Task: estimate the DFT-HSE06 result for rock-salt PbSe in Fm-3m.
Answer: optical permittivity ε_opt 16.2
Experiment gives it an electronic permittivity of 22.9 (NaCl type, 300 K).

Task: estimate the PBE+D3 result for neodymium phosphate in P2₁/c.
Answer: optical permittivity ε_opt 3.52

Q: What does PBE+D3 give for zinc-blende CdTe in F-43m?
A: The optical permittivity ε_opt is 8.75.
As measured, CdTe (F-43m) has an electronic permittivity of 7.1.

Q: What does DFT-PBE give for BaEr2CuO5 in Pnma?
A: The optical permittivity ε_opt is 6.41.

Task: estimate the RPBE result for tetragonal spinel LiZnNbO4 in P4322.
Answer: optical permittivity ε_opt 4.44

Task: estimate the revPBE+D3 result for ZnWO4 in P2/c.
Answer: optical permittivity ε_opt 5.23

Task: estimate the HSEsol result for Ca₂InNbO₆ in P2₁/c.
Answer: optical permittivity ε_opt 4.14

Q: What does PBE0 give for bismuth zinc oxyborate in Pba2?
A: The optical permittivity ε_opt is 4.01.

Task: estimate the PBE+D3 result for copper metaborate CuB₂O₄.
Answer: optical permittivity ε_opt 4.95

Q: What does PBE0 give for erbium orthoferrite in Pnma?
A: The optical permittivity ε_opt is 4.91.

Task: estimate the RPBE result for rutile magnesium fluoride.
Answer: optical permittivity ε_opt 1.97
When MgF2 (P42/mnm) is measured, the electronic permittivity is 1.9 (rutile).

Task: estimate the DFT-PBEsol result for rutile zinc fluoride in P4₂/mnm.
Answer: optical permittivity ε_opt 2.61

Task: estimate the DFT-PBEsol result for rock-salt strontium selenide in Fm3̄m (lattice parameters and atomic positions from r2SCAN+rVV10) (remark: on the structure from r²SCAN+rVV10).
Answer: optical permittivity ε_opt 5.34
In the lab, it shows an electronic permittivity of 4.8 (rock-salt).

Q: What does HSEsol give for alpha-antimony telluride?
A: The optical permittivity ε_opt is 37.6.
When it is measured, the electronic permittivity is 32.5 (along c).

Q: What does HSEsol give for zinc-blende aluminum phosphide in F4̄3m?
A: The optical permittivity ε_opt is 7.31.
In experiments on it, the electronic permittivity is 7.6 (cubic).

Task: estimate the PBE+D3 result for ZrSiO4 in I41/amd.
Answer: optical permittivity ε_opt 4.16
In the lab, it shows an electronic permittivity of 3.84 (zircon, above 10^12 Hz).

Q: What does r2SCANh give for phenacite-type lithium molybdate?
A: The optical permittivity ε_opt is 2.72.